Cu₂MgSiSSe₃ (Cm), lattice fixed to that of Cu₂MnSiSSe₃
functional: PBEsol+U
calculated lowest direct bandgap: 1.359 eV

BiInS₃ (R3m), lattice fixed to that of BiInSe₃
functional: WC
calculated lowest direct bandgap: 1.305 eV
measured: BiInS3 (Pnma): band gap = 1.3 eV (film, 500 nm, optical absorption)

Li₂Ba₂SbBi (P6̄m2)
functional: PBE0
calculated lowest direct bandgap: 1.938 eV

InSiTe₃ (P3̄1m), +1% (0001) biaxial strain, out-of-plane dimension fixed
functional: LDA
calculated lowest direct bandgap: 0.629 eV